| Formula | Space group | measured | Method | Result |
|---|---|---|---|---|
| ZnAlPS | Pmm2, #25 | - | hybrid DFT (HSE06) | calculated least direct gap 2.32 eV |
| SrAl2Sb2O7 | R32 | - | hybrid DFT (HSE06) | calculated least direct gap 4.67 eV; calculated band gap with spin-orbit coupling 4.31 eV |
| CuCd2GaS4 | Cm, #8 | - | hybrid DFT (HSE06) | calculated least direct gap 1.27 eV; density 4.39 g/cm³; energy above competing phases 67 meV/atom |
| HgZrS2 | R-3m, #166 | - | hybrid DFT (HSE06) | calculated least direct gap 0.46 eV |
| HgTa2O6 | Pbcn, #60 | - | hybrid DFT (HSE06) | calculated least direct gap 3.74 eV; calculated band gap with spin-orbit coupling 3.66 eV; density 9.68 g/cm³; energy above competing phases 49 meV/atom |
| Zn3Se2S | Cc | - | hybrid DFT (HSE06) | calculated least direct gap 2.74 eV; calculated band gap with spin-orbit coupling 2.64 eV |
| AgCuHgGeTe4 | I-4, #82 | - | r²SCANh | calculated least direct gap 0.27 eV; density 6.56 g/cm³ |
| Cd2ZnSe2S | Cmc21, #36 | - | hybrid DFT (HSE06) | calculated least direct gap 2.03 eV |
| CaCd(CO3)2 | R-3, #148 | - | hybrid DFT (HSE06) | calculated least direct gap 6.35 eV; calculated band gap with spin-orbit coupling 5.53 eV |
| ZnBeO2 | Pna21, #33 | - | HSEsol | calculated least direct gap 4.81 eV; density 5.01 g/cm³; energy above competing phases 29 meV/atom |
| CuZn2GaSe4 | I-4, #82 | - | hybrid DFT (HSE06) | calculated least direct gap 1.68 eV |
| Na2ZnSiTe4 | I-42m, #121 | - | hybrid DFT (HSE06) | calculated least direct gap 1.17 eV |
| brownmillerite barium indium oxide | - | optical gap 2.94 eV (at an unstated temperature, by diffuse reflectance spectroscopy, on a polycrystal) | r²SCANh | calculated least direct gap 2.13 eV; calculated band gap with spin-orbit coupling 2.13 eV; density 6.38 g/cm³; energy above competing phases 0 meV/atom |
| AgCdVO4 | Pnma, #62 | - | hybrid DFT (HSE06) | calculated least direct gap 3.64 eV; calculated band gap with spin-orbit coupling 3.51 eV |
| Zn3BeS4 | R3m, #160 | - | hybrid DFT (HSE06) | calculated least direct gap 3.83 eV |
| ScVTe2O8 | P21/c | - | hybrid DFT (HSE06) | calculated least direct gap 3.99 eV |
| BiSe2 | C2/m | - | hybrid DFT (HSE06) | calculated least direct gap 1.22 eV |
| HfSnO4 | P2/c, #13 | - | hybrid DFT (HSE06) | calculated least direct gap 5.31 eV; density 8.29 g/cm³; energy above competing phases 28 meV/atom |
| Bi4In2S9 | P-3c1, #165 | - | hybrid DFT (HSE06) | calculated least direct gap 1.26 eV |
| CaGe2O5 | Pbam | CaGe2O5 (phase not stated): density 4.86 g/cm³ | hybrid DFT (HSE06) | calculated least direct gap 4.89 eV; calculated band gap with spin-orbit coupling 4.89 eV; density 5.07 g/cm³; energy above competing phases 5 meV/atom |
| tetragonal garnet calcium metagermanate | - | - | hybrid DFT (HSE06) | calculated least direct gap 4.65 eV |
| Sr3InRhO6 | R-3c, #167 | - | hybrid DFT (HSE06) | calculated least direct gap 3.49 eV |
| La2Bi4O9 | C2, #5 | - | hybrid DFT (HSE06) | calculated least direct gap 2.56 eV |
| AgSbSiO5 | Pnna, #52 | - | r²SCAN0 | calculated least direct gap 4.84 eV; density 5.28 g/cm³; energy above competing phases 22 meV/atom |
| half-Heusler LiBeAs | - | LiBeAs (ZrSiS type, P4/nmm): density 3.41 g/cm³ (single crystal) | r²SCANh | calculated least direct gap 3.60 eV; calculated band gap with spin-orbit coupling 1.65 eV; density 3.53 g/cm³; energy above competing phases 68 meV/atom |
| ordered TlSe0.5S0.5 | Fmmm, #69 | - | HSE06+D3 | calculated least direct gap 1.13 eV; density 8.31 g/cm³; energy above competing phases 5 meV/atom |
| Ca4Ge4O11 | P1 | - | hybrid DFT (HSE06) | calculated least direct gap 3.23 eV; calculated band gap with spin-orbit coupling 3.08 eV |
| SrScIO6 | P-31c | - | DFT (r2SCAN) | calculated least direct gap 3.57 eV |
| SrCaLaBiO6 | P21, #4 | - | hybrid DFT (HSE06) | calculated least direct gap 4.31 eV; density 6.41 g/cm³; energy above competing phases -23 meV/atom |
| ordered Mg0.5Zn0.5SiP2 | I-4, #82 | - | HSEsol | calculated least direct gap 1.89 eV; density 2.86 g/cm³; energy above competing phases 16 meV/atom |
| Mg2PbSiP4 | I-4, #82 | - | hybrid DFT (HSE06) | calculated least direct gap 1.99 eV |
| LuMoO4 | P-1, #2 | - | r²SCANh | calculated least direct gap 1.84 eV; calculated band gap with spin-orbit coupling 1.76 eV; density 7.44 g/cm³; energy above competing phases 77 meV/atom |